Simulation summary

Formula; Space group; System; Theory; Result; observed
Nb₂SC MAX phase; -; -; GGA-PBEsol; "lattice constant a 3.265 Å; lattice constant c 11.55 Å; density 7.162 g/cm³; mean distance to the nearest neighbour 2.288 Å"; a = 3.299 Å (293 K, powder XRD)
trigonal Ge₂Si₃C₃Sn₂; P3m1; -; rev-vdW-DF2; "lattice constant a 3.286 Å; lattice constant c 17.83 Å; density 5.011 g/cm³; mean distance to the nearest neighbour 2.085 Å; shortest distance from Ge to its first shell of neighbours 2.323 Å; longest distance from Ge to its first shell of neighbours 2.727 Å"; -
orthorhombic LaInO3; Pnma; -; GGA-PBE; "lattice constant a 6.011 Å; lattice constant b 8.346 Å; lattice constant c 5.770 Å; density 6.924 g/cm³; mean distance to the nearest neighbour 2.232 Å; shortest distance from In to its first shell of neighbours 2.188 Å"; a = 5.941, b = 8.219, c = 5.725 Å (orthorhombic perovskite, single crystal, Pnma setting, on the paper's own axes)
tetragonal Sr₃NbTi₂O₉; P4/mmm; under biaxial strain of -4.5% in the (001) plane; GGA-PBE; "lattice constant a 3.808 Å; lattice constant c 12.33 Å; density 5.531 g/cm³; mean distance to the nearest neighbour 2.087 Å; shortest distance from Nb to its first shell of neighbours 1.904 Å; longest distance from Nb to its first shell of neighbours 2.058 Å"; -
monoclinic MgMnZnN₃; Cc; in the ferromagnetic phase; GGA-PBE; "lattice constant a 9.705 Å; lattice constant b 5.621 Å; lattice constant c 5.181 Å; density 4.387 g/cm³; mean distance to the nearest neighbour 1.865 Å; β of the conventional cell 90.00 °"; -
orthorhombic Fe₈Co₅Pd₃; Cmm2; under biaxial strain of +3% in the (001) plane; GGA-PBE; "lattice constant a 5.689 Å; lattice constant b 8.663 Å; lattice constant c 8.360 Å; density 8.550 g/cm³; mean distance to the nearest neighbour 2.451 Å; shortest distance from Fe to its first shell of neighbours 2.392 Å"; -
trigonal Cd₆SSe₅; P3m1; -; GGA-PBE; "lattice constant a 4.343 Å; lattice constant c 21.27 Å; density 5.265 g/cm³; mean distance to the nearest neighbour 2.646 Å"; -
Ga4AlPAs4; I-4m2; -; GGA-PBEsol; "lattice constant a 3.976 Å; lattice constant c 28.03 Å; density 4.769 g/cm³; mean distance to the nearest neighbour 2.426 Å"; -
zinc-blende ZnSe; F-43m; -; PBE+D3(BJ); "lattice constant a 5.650 Å; density 5.315 g/cm³; mean distance to the nearest neighbour 2.447 Å; shortest distance from Zn to another atom 2.447 Å"; a = 5.669 Å (cubic), density = 5.264 g/cm³ (cubic, single crystal, 300 K)
orthorhombic ZrTiSi₄; Amm2; under biaxial strain of +1% in the (001) plane; GGA-PBE; "lattice constant a 3.665 Å; lattice constant b 3.658 Å; lattice constant c 14.12 Å; density 4.410 g/cm³; mean distance to the nearest neighbour 2.564 Å; shortest distance from Ti to its first shell of neighbours 2.645 Å"; -
Cd2SSe; P3m1; -; GGA-PBEsol; "lattice constant a 4.215 Å; lattice constant c 6.883 Å; density 5.265 g/cm³; mean distance to the nearest neighbour 2.555 Å; shortest distance from Cd to its first shell of neighbours 2.527 Å; longest distance from Cd to its first shell of neighbours 2.642 Å"; -
tetragonal InBN₂; P4̄m2; -; GGA-PBE; "lattice constant a 2.946 Å; lattice constant c 4.696 Å; density 6.260 g/cm³; mean distance to the nearest neighbour 1.792 Å; shortest distance from B to its first shell of neighbours 1.679 Å; longest distance from B to its first shell of neighbours 1.679 Å"; -
rhombohedral BaFeC₂O₆; R3̄c; -; PBE+U; "lattice constant a 5.120 Å; lattice constant c 34.68 Å"; -
TaSbO5; Cmmm; -; GGA-PBE; "lattice constant a 7.538 Å; lattice constant b 9.383 Å; lattice constant c 7.528 Å; density 4.774 g/cm³; mean distance to the nearest neighbour 1.920 Å; shortest distance from Ta to its first shell of neighbours 1.891 Å"; -
trigonal WMoS₂Te₂; P3m1; under biaxial strain of +3% in the (0001) plane; PBE+D3(BJ); "lattice constant a 3.418 Å; lattice constant c 12.66 Å; density 7.764 g/cm³; mean distance to the nearest neighbour 2.540 Å; shortest distance from Te to its first shell of neighbours 2.726 Å; longest distance from Te to its first shell of neighbours 2.731 Å"; -
rhombohedral Sr₃Mo₂O₉; R3̄c; pressurized to 6 GPa; DFT-LDA; "lattice constant a 9.414 Å; lattice constant c 12.95 Å; density 6.002 g/cm³; mean distance to the nearest neighbour 2.017 Å; shortest distance from Mo to its first shell of neighbours 1.785 Å; longest distance from Mo to its first shell of neighbours 1.785 Å"; -